Computed values

## K (space group Im-3m)
optB88-vdW results
bulk elastic modulus: 7 GPa
observed: bulk modulus = 3.1 GPa (isothermal, static compression)

## YGa3Te4 (space group I422)
DFT-r2SCAN results
cell volume per atom: 27.0 A^3/atom

## Sc2V2NiAu (space group P4/mmm)
DFT-PBEsol results
density: 7.832 g/cm³
avg. NN distance rNN: 2.697 Å
cell parameter a: 2.989 Å
c lattice constant: 10.62 Å
avg. NN distance at the Au site (12 neighbors): 2.951 Å

## TaMo (space group Cmmm), +2.25% biaxial strain parallel to (100)
DFT (LDA) results
density of states N(E) averaged over approximately EF ± 0.2 eV: 0.750 states/eV per atom
average Fermi velocity: 6.363 10⁵ m/s

## La2Co2AlAs (space group P4mm)
PW91 results
magnetic moment per atom: 0.16 μB/atom

## Fe4CoPtNi2 (space group P4/mmm)
EAM (force field) results
remark: doubtful: it relaxed to a cell whose proportions differ from the given one's by over 8%
elastic tensor component C44: 123.9 GPa
Voigt-Reuss-Hill Poisson ratio ν_VRH: 0.345
longitudinal sound velocity vl (polycrystalline): 5.032 km s⁻¹
shear sound speed (polycrystalline): 2.448 km s⁻¹
Debye temperature from elastic constants: 363.2 K

## MnGa2S4 (space group I-4), ferromagnetic configuration
DFT-PBE results
calculated E_gap: 1.01 eV
observed: MnGa2S4 (I-4): band gap = 3.47 eV (single crystal, in the basal plane, spectroscopic ellipsometry)

## AlGaZnO4 (space group R3m), +3% [11-20] uniaxial strain
DFT-PBE results
calculated E_gap: 1.70 eV

## CuAu-I GaAlAs2
PBE+D3(BJ) results
conduction-band effective mass: 0.15 m₀

## TiPdSi4 (space group R-3m)
DFT (LDA) results
remark: doubtful: it includes the strain energy of another functional's geometry
E_f: -0.37 eV per atom

## Zn2SSe (space group P-4m2)
DFT-PBEsol results
conduction-band effective mass: 0.13 m₀

## TiCrP (space group P-62m)
rSCAN results
density of states N(E) averaged over approximately EF ± 0.2 eV: 0.495 states/eV per atom